HSE06 gives the (100) surface plane of CsLi<sub>2</sub>Sb (cesium lithium antimonide) (Pmmn) (d<sub>slab</sub> = 4.8 Å) a calculated smallest direct gap of 1.730 eV. HSE06 predicts that a (11-20) film of Rb3HCl2 (about 9 Å thick ({110} on the underlying cubic axes), with Cs for the outermost Rb) has a calculated smallest direct gap of 3.579 eV. HSE06 predicts that the ilmenite-type zinc metastannate(10-11) surface (R-3) (d<sub>slab</sub> = 17.5 Å) has a calculated smallest direct gap of 3.031 eV. As measured, bulk ZnSnO3 (R-3) has an optical gap of 3.7 eV (at an unstated temperature, by optical absorption). r2SCAN predicts that the Hg<sub>2</sub>Zn<sub>3</sub>Se<sub>3</sub>Te<sub>2</sub>(010) surface (Cm) (d<sub>slab</sub> = 8.5 Å) has a calculated smallest direct gap of 1.521 eV. GW (G₀W₀@r2SCAN) predicts that the (100) surface plane of titanium orthosilicate (TiSiO<sub>4</sub>) (P-42<sub>1</sub>m) (d<sub>slab</sub> = 4.4 Å) has a calculated smallest direct gap of 6.706 eV. HSE06 gives the (110) surface plane of silver chloride (AgCl) (P4<sub>2</sub>/mnm) (d<sub>slab</sub> = 17.5 Å) (remark: doubtful: the cells may differ in a second way, such as a distortion that only some of them made, so their differences needn't come from the stated change) a calculated smallest direct gap of 2.850 eV. Experiment gives bulk AgCl (Fm-3m) a smallest direct gap of 5.15 eV (single crystal, direct transition at zone centre). HSEsol gives the (100) surface of SrSiAs2O8 (C2/m) (3.9 Å film) a calculated smallest direct gap of 1.123 eV. HSE06 predicts that the Pb<sub>5</sub>S<sub>3</sub>SeTe(100) surface (Imm2) (d<sub>slab</sub> = 4.3 Å) has a calculated smallest direct gap of 1.614 eV.